Task: estimate the r²SCAN result for Sc2AuGe2 (P4/mbm).
Answer: volume 18.5 Å³ per atom

Q: What does r²SCAN give for NaMgAsO₄ (Pnma)?
A: The volume is 11.9 Å³ per atom.

Q: What does r²SCAN give for RhVO4 (Cmcm)?
A: The volume is 12.0 Å³ per atom.

Task: estimate the r²SCAN result for NdCoGe (P4/nmm).
Answer: volume 20.1 Å³ per atom
In experiments on it, the volume is 19.38 Å³/atom (diffraction).

Q: What does r²SCAN give for Mg₂AgBi (P4/mmm)?
A: The volume is 22.1 Å³ per atom.

Task: estimate the r²SCAN result for Na₂CuScF₇ (Pnma).
Answer: volume 12.5 Å³ per atom
In experiments on Na2CuScF7 (Pnma), the volume is 13.31 Å³/atom (diffraction).

Q: What does r2SCAN+U+rVV10 give for Cs₃MnCl₅ (I4/mcm)?
A: The volume is 33.8 Å³ per atom.

Task: estimate the r²SCAN result for La₂Ni₃PtGe₄ (P4̄m2).
Answer: volume 17.6 Å³ per atom

Task: estimate the r²SCAN result for Nb₆RhSn (Pm3̄).
Answer: volume 17.8 Å³ per atom

Task: estimate the r²SCAN result for NbMn₃Rh₄ (P4/mmm).
Answer: volume 14.6 Å³ per atom

Task: estimate the r²SCAN result for La2Ni4AuGe3 (P-4m2).
Answer: volume 17.5 Å³ per atom

Q: What does r2SCAN+rVV10 give for RbEuHgSe3 (Cmcm)?
A: The volume is 30.1 Å³ per atom.

Task: estimate the r²SCAN result for KUBS₄ (P2₁/m).
Answer: volume 22.5 Å³ per atom

Task: estimate the r²SCAN result for LaY₃P₄ (Cmmm).
Answer: volume 24.2 Å³ per atom

Q: What does r2SCAN+rVV10 give for K5H4Br (R-3m)?
A: The volume is 24.9 Å³ per atom.

Task: estimate the r²SCAN result for SrZn(SO₄)₂ (R3̄).
Answer: volume 11.7 Å³ per atom

Task: estimate the r²SCAN result for Gd₃Mg₂Au₃Al (Amm2).
Answer: volume 22.4 Å³ per atom

Q: What does r2SCAN+U give for Na4Ni3Sb2O10 (C2/m)?
A: The volume is 11.4 Å³ per atom.

Q: What does r²SCAN give for FeRhIrPd (P4mm)?
A: The volume is 13.8 Å³ per atom.

Q: What does r²SCAN give for LaSc₄Se₆ (Cmcm)?
A: The volume is 22.7 Å³ per atom.

Q: What does r²SCAN give for LaRhP (P213)?
A: The volume is 20.9 Å³ per atom.

Task: estimate the r²SCAN result for Sc₃SbSe₂ (C2/c).
Answer: volume 22.1 Å³ per atom

Q: What does r2SCAN+rVV10 give for NiSe₄S₂Br₂ (P1̄)?
A: The volume is 24.9 Å³ per atom.

Task: estimate the r2SCAN+rVV10 result for Rb4KBr5 (Immm).
Answer: volume 39.1 Å³ per atom